First-principles data

compound, space group, system, theory, result, expt.
GaAl7P8, P-42m, -, HSE06, lattice parameter a 5.476 Å; c 10.95 Å, -
Te₃Zr, "P2₁/m, no. 11", "Ti_Zr, site fraction 1/8", r²SCAN+D3(BJ), lattice parameter a 5.895 Å; unit cell dimension b 3.900 Å; c 10.19 Å; average of the 8 shortest interatomic distances from the doping site 2.934 Å; ΔV/V (per-atom volumes) -0.847 %, -
In₂Te₃, "C2/m, no. 12", -, r²SCAN+D3(BJ), lattice parameter a 7.377 Å; unit cell dimension b 4.277 Å; c 10.10 Å; ρ_calc 6.584 g/cm^3; average nearest-neighbor distance 2.928 Å; mean interatomic distance between indium and its 6 nearest neighbouring atoms 3.012 Å, In2Te3 (F-43m): density = 5.8 g/cm³
ilmenite-type O₃SnZn, -, "Fe_Sn, site fraction 1/8", r²SCAN, lattice parameter a 5.265 Å; c 14.03 Å; average of the 6 shortest interatomic distances from the doping site 1.969 Å; ΔV/V (per-atom volumes) -1.524 %, -
BaO₂, "Immm, no. 71", -, HSE06, lattice parameter a 4.456 Å; unit cell dimension b 4.702 Å; c 5.232 Å; ρ_calc 5.130 g/cm^3; average nearest-neighbor distance 1.891 Å; mean interatomic distance between barium and its 8 nearest neighbouring atoms 2.734 Å, "BaO2 (tetragonal, I4/mmm): density = 5.43 g/cm³"
ferroelectric LiNbO₃, -, "As_Li, site fraction 1/8", r²SCAN, lattice parameter a 5.227 Å; c 13.92 Å; average of the 6 shortest interatomic distances from the doping site 2.130 Å; ΔV/V (per-atom volumes) 3.777 %, -
HfSe₆TaZr, "R3, no. 146", -, r²SCAN+D3(BJ), lattice parameter a 6.341 Å; c 18.61 Å; ρ_calc 7.106 g/cm^3; average nearest-neighbor distance 2.619 Å; average spacing between neighboring layers 6.205 Å, -
Cl₁₀K₄OW₂, "Fmmm, no. 69", "S_Cl (3-fold site), site fraction 1/20", r²SCAN, lattice parameter a 10.20 Å; unit cell dimension b 9.802 Å; c 17.78 Å; d_avg (doped site to nearest atom) 2.151 Å; ΔV/V (per-atom volumes) 0.542 %, -
ZrTa2N4, Cmcm, -, r²SCAN, lattice parameter a 3.026 Å; unit cell dimension b 10.08 Å; c 10.27 Å, -
Zn3Sn2O7, Cmc21, -, HSE06, lattice parameter a 18.79 Å; unit cell dimension b 5.331 Å; c 5.312 Å, -
Al₂Ga₃In₃N₈, "C222, no. 21", "Cd_Al, site fraction 1/4", r²SCAN, lattice parameter a 9.410 Å; unit cell dimension b 9.391 Å; c 4.675 Å; average of the 4 shortest interatomic distances from the doping site 2.222 Å; ΔV/V (per-atom volumes) 2.693 %, -
Ta2O5, Cmcm, -, r²SCAN, lattice parameter a 3.805 Å; unit cell dimension b 10.02 Å; c 10.31 Å, -
CaNb₆Sn₆, "P6/mmm, no. 191", "Pb_Sn (site 2 of 3), site fraction 1/18", r²SCAN, lattice parameter a 5.791 Å; c 9.741 Å; average of the 6 shortest interatomic distances from the doping site 2.965 Å; ΔV/V (per-atom volumes) 0.297 %, -
AgCdInS₃, "Cm, no. 8", -, HSE06, lattice parameter a 13.73 Å; unit cell dimension b 4.104 Å; c 5.920 Å; ρ_calc 4.757 g/cm^3; average nearest-neighbor distance 2.483 Å; conventional unit-cell parameter β 115.5 deg, -
InLaZn, "P6₃mc, no. 186", "Ag_Zn, site fraction 1/8", r²SCAN, lattice parameter a 4.780 Å; c 7.884 Å; average of the 10 shortest interatomic distances from the doping site 3.229 Å; ΔV/V (per-atom volumes) 0.818 %, -
orthorhombic perovskite GeO₃Zn, -, "Ga_Zn, site fraction 1/8", r²SCAN, lattice parameter a 5.088 Å; unit cell dimension b 7.387 Å; c 5.012 Å; average of the 4 shortest interatomic distances from the doping site 1.969 Å; ΔV/V (per-atom volumes) 1.693 %, -
Sb₃SnTe₆, -, "Se_Te (site 3 of 6) in a sheet, site fraction 1/12", r²SCAN, lattice parameter a 4.243 Å; unit cell dimension b 7.404 Å; vertical height h between the lowest and highest atoms 7.397 Å; average of the 6 shortest interatomic distances from the doping site 3.094 Å; relative variation of the area per atom -0.890 %, -
GeHgTe₄Tl₂, "I-42m, no. 121", -, HSE06, lattice parameter a 8.565 Å; c 7.181 Å; ρ_calc 7.518 g/cm^3; average nearest-neighbor distance 2.879 Å; shortest interatomic distance 2.610 Å, a = 8.357 Å
CoGaMn₂, "F-43m, no. 216", "Pd_Co, site fraction 1/8", r²SCAN, lattice parameter a 5.935 Å; average of the 8 shortest interatomic distances from the doping site 2.632 Å; ΔV/V (per-atom volumes) 2.155 %, -
AlCNZr₃, "P-3m1, no. 164", -, r²SCAN, lattice parameter a 3.292 Å; c 19.76 Å, -
stannite Cu₂HgSiTe₄, "I-42m, no. 121", -, r²SCAN, lattice parameter a 6.157 Å; c 11.82 Å, "a = 6.092, c = 11.831 Å (tetragonal)"
AlTe₂Y₆, "P-62m, no. 189", -, r²SCAN, lattice parameter a 8.297 Å; c 4.267 Å; ρ_calc 5.324 g/cm^3; average nearest-neighbor distance 3.121 Å; shortest interatomic distance 2.940 Å, -
Cl₃INV, -, freestanding sheet, r²SCAN, lattice parameter a 5.937 Å; unit cell dimension b 7.668 Å; vertical height h between the lowest and highest atoms 5.706 Å, -
HfSnS3Se, P-1, "P substituting for Se, 1 in 4", r²SCAN+D3(BJ), lattice parameter a 3.653 Å; unit cell dimension b 6.368 Å; c 12.36 Å; average of the 3 shortest interatomic distances from the doping site 2.548 Å; ΔV/V (per-atom volumes) -2.076 %, -
AlB2-type B₂Mn, -, "Cd_Mn, site fraction 1/8", r²SCAN, lattice parameter a 3.032 Å; c 3.192 Å; average of the 12 shortest interatomic distances from the doping site 2.429 Å; ΔV/V (per-atom volumes) 7.513 %, -
RbCuMnTe2, Imm2, -, r²SCAN, lattice parameter a 4.342 Å; unit cell dimension b 4.342 Å; c 15.34 Å, -
Al₈Cr, "I4/mmm, no. 139", -, r²SCAN, lattice parameter a 8.427 Å; c 3.950 Å, -
TlSn2Br5, Fmmm, -, r²SCAN, lattice parameter a 11.91 Å; unit cell dimension b 11.91 Å; c 14.61 Å, -
Ba₃In₄Ir₄, "I-42m, no. 121", -, r²SCAN, lattice parameter a 8.291 Å; c 8.291 Å, -
hexagonal GaTe, P63/mmc, "Si substituting for Te, 6.25% Si", r²SCAN+D3(BJ), lattice parameter a 4.074 Å; c 16.68 Å; average of the 3 shortest interatomic distances from the doping site 2.360 Å; ΔV/V (per-atom volumes) -1.669 %, -
D019 SnTi₃, -, "Bi_Sn, site fraction 1/6", r²SCAN, lattice parameter a 5.901 Å; c 4.760 Å; average of the 12 shortest interatomic distances from the doping site 2.985 Å; ΔV/V (per-atom volumes) 0.621 %, -
Mn₂Nb₃Ru, "P4/mmm, no. 123", "Hf_Nb (next to 8 Mn and 6 Nb), site fraction 1/12", r²SCAN, lattice parameter a 3.091 Å; c 9.312 Å; average of the 14 shortest interatomic distances from the doping site 2.860 Å; ΔV/V (per-atom volumes) 0.700 %, -